compound  symmetry  case  functional  remark  result  experimental value
Ga2Al3As5  Cm  -  DFT (PBEsol)  -  mean atomic volume 23 Å³ per atom  -
InGaN2  R-3m  +1.6% biaxial strain in the (10-10) plane, other dimensions held  r2SCANh  -  computed E$_{g}$ (direct) 1.591 eV  In0.5Ga0.5N (alloy, wurtzite, P63mc): band gap 1.75 eV (film, 295 K, optical absorption)
IrPtAg2Cu6  Pm  -  r2SCAN meta-GGA  -  formation energy per atom 0.1 eV atom⁻¹  -
CdBeSSe  P3m1  -  r2SCAN meta-GGA  -  mass per unit volume 4.566 g/cc; average nearest-neighbor distance 2.283 angstrom; lattice constant a 3.869 angstrom; lattice parameter c 19.56 angstrom; ⟨d⟩ from the Be site to its 4 NNs 2.289 angstrom  -
CsKRbBiF$_{6}$  R3  -  DFT (PBEsol)  -  Voigt–Reuss–Hill shear modulus 10.27 GPa; isotropic Young's modulus in the Voigt–Reuss–Hill (VRH) scheme 27.11 GPa; stiffness matrix element C11 46.28 GPa; stiffness matrix element C12 25.20 GPa; stiffness matrix element C13 17.85 GPa; stiffness matrix element C33 26.18 GPa  -
ordered Mg$_{0.5}$Hg$_{0.5}$Se  I-42d  -  HSE06 hybrid DFT  -  computed E$_{g}$ (direct) 1.668 eV  -
AgF (silver fluoride)  P6$_{3}$/mmc  -  HISS  doubtful: it relaxed to a cell whose proportions differ from the given one's by over 8%  computed E$_{g}$ (direct) 2.884 eV  AgF (Fm-3m): smallest direct gap 4.63 eV (single crystal, direct transition at zone centre)
Ag$_{3}$CuCl$_{4}$ (silver copper chloride)  I-42m  -  HSE06 hybrid DFT  -  mean atomic volume 26 Å³ per atom  -
wurtzite CdSe  P6$_{3}$mc  +0.5% isotropic strain within the (10-10) plane  PET-OMat-S (machine-learned potential)  -  lattice thermal conductivity at 300 K, averaged over x, y and z 8.273 W/m-K; κ$_{lat}$ ⊥ c at 300 K 8.159 W/m-K; c-axis κ$_{lat}$ at 300 K 8.499 W/m-K; κ$_{l}$,avg (300 K, no isotope scattering) 8.435 W/m-K  unstrained CdSe (P63mc): thermal conductivity 9 W/(m K) (300 K, approximate); unstrained CdSe (hexagonal, P63mc): thermal conductivity 6.9 W/(m K) (single crystal, along c); unstrained CdSe (hexagonal, point group 6mm, P63mc): thermal conductivity 6.2 W/(m K) (single crystal, in the basal plane, 293 K)
CuAg$_{3}$Si$_{2}$Se$_{6}$  P1  at 1 gigapascals  DFT (PBEsol)  -  computed energy gap 0.4 eV  -
Sc3As2Se  Immm  -  HSE06 hybrid DFT  -  DOS within ~0.2 eV of E$_{F}$ 0.245 states/eV per atom  -
Y$_{2}$Ga$_{2}$Se (yttrium gallium selenide)  R-3m  -  r2SCAN+SOC  -  DOS within ~0.2 eV of E$_{F}$ 0.216 states/eV per atom  -
Cs$_{3}$Ag$_{2}$Br (cesium silver bromide)  P4/mmm  -  HSE06 hybrid DFT  -  computed energy gap 0.4 eV  -
Nb-Pt compound NbPt$_{4}$  I4/m  -  HSE06 hybrid DFT  -  computed energy gap 0.0 eV  -
Pd-Mg-Cu compound Pd$_{3}$MgCu$_{2}$  P-3m1  -  DFT (PBEsol)  -  B$_{0}$ 152 GPa  -
TlCdAsCl$_{6}$  P312  keeping the TlCdSbCl$_{6}$ lattice  DD-PBE0  -  computed energy gap 4.9 eV  -